Computed values

tetragonal ordered MgS0.5Se0.5 [I-4m2, no. 119], neutral vacancy on the S sublattice (VS), 32 atoms per supercell, pure elements as reference
functional: r2SCAN
remark: doubtful: it includes the strain energy of another functional's geometry
formation energy E_f: 5.0 eV

tetragonal CsFe2SiAs (100) [I4mm, no. 107], 3.7 Å thick film
functional: PBEsol
mean density of states in a window of roughly ±0.2 eV centred on EF: 1.052 states/eV per atom
spin polarization near EF: -19.98 %
largest local spin magnetic moment μ_spin: 2.200 Bohr magnetons

orthorhombic ordered Zr0.5Ti0.5O2 (100) [Pmn2_1, no. 31], 5.8 Å thick film
functional: r2SCAN
surface energy: 0.4 J/m2

trigonal Sc3In5BAl3N12 [P31m, no. 157]
functional: PBEsol
mh* (harmonic average over directions): 0.770 m_0
Hill shear modulus: 62.37 GPa
E_Hill: 165.6 GPa
elastic stiffness constant C11: 259.8 GPa
elastic stiffness constant C12: 117.2 GPa
elastic stiffness constant C13: 108.2 GPa

tetragonal ZrO2 (100) [P4_2/nmc, no. 137], 5.4 Å thick film
functional: PET-MAD-S 1.6 (machine-learned potential)
surface energy: 1.9 J/m2
experiment: ZrO2 (tetragonal, P42/nmc): mean surface energy = 0.9 J/m² (powder, nanostructure, surface enthalpy, nanocrystalline, area from XRD crystallite size, oxide melt solution calorimetry)

monoclinic CoNiO4 [P2/m, no. 10], isolated sheet, 3L
functional: HSE06
largest local spin magnetic moment μ_spin: 1.050 Bohr magnetons

Zr2TiNb3 [P-6m2]
functional: r2SCAN
mean density of states in a window of roughly ±0.4 eV centred on EF: 1.247 states/eV per atom

orthorhombic As
functional: PBE+D3(BJ)
cell volume per atom: 22 Å³ per atom
experiment: volume = 22.13 Å³/atom (diffraction)

rhombohedral MgSnAs2 (11-20) [R3m, no. 160], 8.6 Å thick film
functional: PBE
IP: 5.1 eV

monoclinic NiVTe4 [P2_1/m, no. 11]
functional: PBEsol
formation energy: -0.3 eV per atom

trigonal Ta2N [P-31m, no. 162]
functional: MACE-MPA-0 (machine-learned potential)
K0: 311 GPa
experiment: Ta2N (phase not stated): bulk modulus = 360 GPa

tetragonal ordered Ge0.5Si0.5O2 (110) [I4_1md, no. 109], 6.5 Å thick film
functional: PBE
remark: doubtful: it includes the strain energy of another functional's geometry
surface energy: 0.9 J/m2

monoclinic Bi4S4ICl3 [Pm, no. 6]
functional: r2SCAN+D3(BJ)
CBM effective mass: 0.46 m_0

alpha-quartz GeO2 [P3_121, no. 152]
functional: HSE06
calculated energy gap: 5.3 eV
experiment: band gap = 6.6 eV (hexagonal, quartz type)

monoclinic BaN2 (010) [C2/c, no. 15], 6.5 Å thick film
functional: optB88-vdW
WF: 1.8 eV

monoclinic ZrPtS2Se2 [Pm, no. 6], isolated sheet, 1 layer thick
functional: rev-vdW-DF2
mh* (harmonic average over directions): 0.700 m_0

hexagonal LiBC (11-20) [P6_3/mmc, no. 194], 6.9 Å thick film
functional: PBE0@PBE
electron affinity χ: 2.8 eV

Nb2CSb MAX phase (11-20), 6.6 Å thick film
functional: r2SCAN+SOC
mean density of states in a window of roughly ±0.2 eV centred on EF: 0.626 states/eV per atom

B2 CoTi (110), 12.7 Å thick film
functional: MEAM (force field)
surface energy: 2.8 J/m2

SrIn2S4 [Cccm]
functional: PBE+D3(BJ)
calculated energy gap: 2.2 eV

GaS [R3m]
functional: PBE0@PBE
calculated minimum direct band gap: 3.035 eV
experiment: GaS (hexagonal, P63/mmc): smallest direct gap = 3.05 eV

InAl2P3 [P3m1], (11-20) surface, 6.0 Å film
functional: PBE
average distance from each atom to its closest neighbor: 2.388 Å
z_max − z_min of the slab's atomic positions: 4.700 Å
shortest interatomic contact: 2.332 Å

monoclinic ordered Hf0.5Zr0.5O2 (010) [Pc, no. 7], 10.5 Å thick film
functional: PBE
IP: 7.2 eV

orthorhombic MoGeSi [Pmn2_1, no. 31], W substituting for Mo (WMo) (next to 5 Ge and 4 Si), 25% W-doped
functional: rSCAN
mean density of states in a window of roughly ±0.4 eV centred on EF: 0.105 states/eV per atom